Simulation summary

compound  symmetry  system  theory  atomic volume [Å³ per atom]  measured
Ti3Mo3SiGe2  P-62m, hexagonal  -  PBEsol  15.3  -
MgZnO2  Pmc2_1, orthorhombic  +2% [100] uniaxial strain  AM05  12.1  -
Ge2N2O  Cmc2_1, orthorhombic  +0.8% biaxial strain parallel to (001)  PBEsol  14.0  unstrained Ge2N2O (Cmc21): volume 13.68 Å³/atom (diffraction)
La2AuO4  I4/mmm, tetragonal  -  WC  15.1  -
Ba2TiSnO6  Pmm2  -0.75% biaxial strain in the (001) plane  PBE  13.8  -
Ni3Bi4  C2/m, monoclinic  +1% biaxial strain parallel to (001)  SevenNet-l3i5 (machine-learned potential)  21.3  -
silicon carbide  Cc, monoclinic  -  LDA  10.5  SiC (24-layer polytype, R3m): volume 10.37 Å³/atom (diffraction)
GaAl3N4  P-43m  -  revTPSS  10.8  -
Ruddlesden-Popper Sr2SnO4  I4/mmm  -1.2% biaxial strain in the (100) plane  PBE  15.4  -
In4GaAlSb6  P3m1, trigonal  -  PET-OMAD-S (machine-learned potential)  32.6  -
wurtzite CdSe  P63mc  -  PW91  29.8  volume 28.05 Å³/atom (diffraction)
Ba4PdO6  R-3c, rhombohedral  -  PBE  17.8  -
Ni4Cu5Sn3  P3m1, trigonal  -  vdW-DF2  15.3  -
K2NaNb3O9  P3m1, trigonal  -  PBE  13.1  -
RhCo  P-6m2  -  MACE-MPA-0 (machine-learned potential)  12.9  -
LaRhSi3  I4mm, tetragonal  -  PBE  18.2  -
Pd2Ge  P6_3/mmc, hexagonal  -  PBEsol  14.6  -
SnSi2O6  C222  -  r2SCAN  16.1  -
Cd2ZnTe3  P6_3mc, hexagonal  -  MACE-MPA-0 (machine-learned potential)  34.4  -
Sn3SeTe2  P-3m1, trigonal  under 2 GPa  r2SCAN  29.2  -
BiSn  Fm-3m  +2% uniaxial strain along [110]  PET-OMAD-S (machine-learned potential)  30.8  -
α-LiAlO2  R-3m  -  PBE+D3(BJ)  8.0  LiAlO2 (P41212): volume 10.52 Å³/atom (diffraction)
SnGeSi2O8  Immm, orthorhombic  +2% [100] uniaxial strain  LAK  9.4  -
TaWRh6  P4/mmm, tetragonal  -  vdW-DF-cx  14.1  -
Hg2Zn5S6Te  R3m, rhombohedral  +1% biaxial strain parallel to (0001)  PBEsol  22.3  -
sodium auride  Fd-3m, cubic  -  PBEsol  19.5  -
GaAl2Sb3  I-4m2, tetragonal  -  r2SCAN  29.3  -
Sn3Si3C4Ge2  P3m1  -  rev-vdW-DF2  16.8  -
copper(I) selenide  Pn-3m, cubic  -  LDA  22.0  Cu2Se (F-43m): volume 16.60 Å³/atom (diffraction)
Ag2Li4BiSb  P4/nmm, tetragonal  -0.5% [100] uniaxial strain  LDA  16.9  -
InGaPSb  R3m  -1.5% biaxial strain in the (0001) plane  PBEsol  26.3  -
Sc2InAl2N5  R3m, rhombohedral  -  PBEsol  10.3  -